DFT results

crystal, space group, case, measured, method, remark, result
hcp Tc, P63/mmc, -, -, PBEsol, -, density of states within about 0.2 eV of the Fermi energy 0.970 states/eV per atom; avg. Fermi velocity vF 5.174 10⁵ m/s
Al3PAsSb, Cm, "(010) face, thickness t = 8.2 Å", -, r2SCAN, -, valence band maximum below the vacuum level 5.6 eV
VMo3Te8, Pm, -, -, r2SCAN+D3(BJ), -, formation energy per atom -0.3 eV per atom
Y2Re4SiGeC2, Amm2, -, -, PBEsol, doubtful: the cell and its end members may not have kept one structure, YRe2SiC–YRe2GeC mixing energy (Cmcm endmembers as reference) -1.018 meV atom⁻¹
alpha-TiNI, Pmmn, "Br substituting for I, 1 in 8", -, PBE+D3(BJ), -, lattice constant a 3.487 angstrom; b lattice parameter 3.939 angstrom; c 8.827 angstrom; ⟨d⟩ from the doped site to its 2 NNs 2.626 angstrom; ΔV/V (per-atom volumes) -1.049 %
GeTe, Pnma, -, "GeTe (distorted rock salt, R3m): band gap 0.6 eV", PBE+SOC, -, calculated electronic band gap 0.4 eV
TiHf2Si6, C222, "neutral missing Hf atom, cell size N_atoms = 36", -, PBEsol, -, mean radial shift ⟨Δr⟩ of the defect's first neighbours (negative if inward) -0.052 angstrom; maximum host-atom displacement 0.152 angstrom
PtZnO2, P4/nmm, -, -, LDA, -, calculated electronic band gap 0.7 eV